ordered In0.25Ga0.75BO3 (#155)
functional: MACE-MPA-0 (machine-learned potential)
remark: without LO-TO splitting
highest phonon wavenumber at q = 0 (without LO–TO splitting): 1290 cm⁻¹

ordered Si0.5Ge0.5 (#25), biaxial ε∥ = -1.5%, (001) plane
functional: LDA
remark: without LO-TO splitting
highest phonon wavenumber at q = 0 (without LO–TO splitting): 482 cm⁻¹
experiment: Si0.5Ge0.5 (diamond-type random alloy, Fd-3m): highest zone-centre phonon = 490 cm⁻¹ (film, 300 K, Raman scattering)

wurtzite ZnS (#186), biaxial ε∥ = -2.4%, (0001) plane
functional: PBEsol
remark: without LO-TO splitting
highest phonon wavenumber at q = 0 (without LO–TO splitting): 346 cm⁻¹
experiment: unstrained ZnS (F-43m): highest zone-centre phonon = 278 cm⁻¹ (at 16 K, by Raman scattering)

Mg2ZnO3 (#164), uniaxially strained by -2% along [0001]
functional: PBEsol
remark: without LO-TO splitting
highest phonon wavenumber at q = 0 (without LO–TO splitting): 621 cm⁻¹

WMoSe4 (P-6m2), +1.6% biaxial strain in the (0001) plane
functional: rev-vdW-DF2
remark: without LO-TO splitting
highest phonon wavenumber at q = 0 (without LO–TO splitting): 338 cm⁻¹

GeI2, 2D sheet
functional: PBE
remark: without LO-TO splitting
highest phonon wavenumber at q = 0 (without LO–TO splitting): 178 cm⁻¹

HfGeO4 (#113)
functional: MACE-MPA-0+D3(BJ) (machine-learned potential)
remark: without LO-TO splitting
highest phonon wavenumber at q = 0 (without LO–TO splitting): 801 cm⁻¹

HfTiS4 (P-3m1), -2% biaxial strain in the (0001) plane
functional: PBE+D3(BJ)
remark: without LO-TO splitting
highest phonon wavenumber at q = 0 (without LO–TO splitting): 377 cm⁻¹

1T-NbSe2 (#164)
functional: optB88-vdW
remark: without LO-TO splitting
highest phonon wavenumber at q = 0 (without LO–TO splitting): 293 cm⁻¹

ZnPbPSb (Pmm2)
functional: PBE
remark: without LO-TO splitting
highest phonon wavenumber at q = 0 (without LO–TO splitting): 262 cm⁻¹

NbGaC2 (P-3m1)
functional: PET-OMAD-S (machine-learned potential)
remark: without LO-TO splitting
highest phonon wavenumber at q = 0 (without LO–TO splitting): 668 cm⁻¹

Li2InPb (#225)
functional: PBEsol
remark: without LO-TO splitting
highest phonon wavenumber at q = 0 (without LO–TO splitting): 278 cm⁻¹

FeSe, 2D sheet, strained +1.6% along both in-plane axes
functional: PET-OMat-S (machine-learned potential)
remark: without LO-TO splitting
highest phonon wavenumber at q = 0 (without LO–TO splitting): 299 cm⁻¹

sulvanite-type Cu3TaS4
functional: PET-OMat-S (machine-learned potential)
remark: without LO-TO splitting
highest phonon wavenumber at q = 0 (without LO–TO splitting): 412 cm⁻¹
experiment: Cu3TaS4 (P-43m): highest zone-centre phonon = 413 cm⁻¹ (nanostructure, Raman)

CaZrPd2Pb (#65)
functional: PET-OMAD-S (machine-learned potential)
remark: without LO-TO splitting
highest phonon wavenumber at q = 0 (without LO–TO splitting): 218 cm⁻¹

Ta6GaSn (#187)
functional: PET-OMat-S (machine-learned potential)
remark: without LO-TO splitting
highest phonon wavenumber at q = 0 (without LO–TO splitting): 202 cm⁻¹

Hf2ZrS6 (#164), uniaxially strained by -0.75% along [1-100]
functional: r²SCAN+D3(BJ)
remark: without LO-TO splitting
highest phonon wavenumber at q = 0 (without LO–TO splitting): 358 cm⁻¹

fluorite MgF2 (#225), uniaxially strained by -2% along [110]
functional: PET-OMAD-S (machine-learned potential)
remark: without LO-TO splitting
highest phonon wavenumber at q = 0 (without LO–TO splitting): 397 cm⁻¹
experiment: unstrained MgF2 (P42/mnm): highest zone-centre phonon = 515 cm⁻¹ (polarized Raman scattering at room temperature)

Bi2O2Te (#139)
functional: PET-MAD-S 1.6 (machine-learned potential)
remark: without LO-TO splitting
highest phonon wavenumber at q = 0 (without LO–TO splitting): 393 cm⁻¹

L21 LaCu2In, uniaxially strained by -3% along [111]
functional: PET-OMat-S (machine-learned potential)
remark: without LO-TO splitting
highest phonon wavenumber at q = 0 (without LO–TO splitting): 149 cm⁻¹

ordered AlSb0.25P0.75 (#215), uniaxially strained by +2% along [001]
functional: GFN1-xTB (tight binding)
remark: without LO-TO splitting
highest phonon wavenumber at q = 0 (without LO–TO splitting): 379 cm⁻¹

GaAl2PAs2 (#156), biaxial ε∥ = +2%, (0001) plane
functional: PBEsol
remark: without LO-TO splitting
highest phonon wavenumber at q = 0 (without LO–TO splitting): 388 cm⁻¹

CdZnO2 (P3m1), +4.5% biaxial strain in the (0001) plane, other dimensions held
functional: PET-MAD-S 1.6 (machine-learned potential)
remark: without LO-TO splitting
highest phonon wavenumber at q = 0 (without LO–TO splitting): 483 cm⁻¹

Mg4As2Se (#123)
functional: PET-OMat-S (machine-learned potential)
remark: without LO-TO splitting
highest phonon wavenumber at q = 0 (without LO–TO splitting): 282 cm⁻¹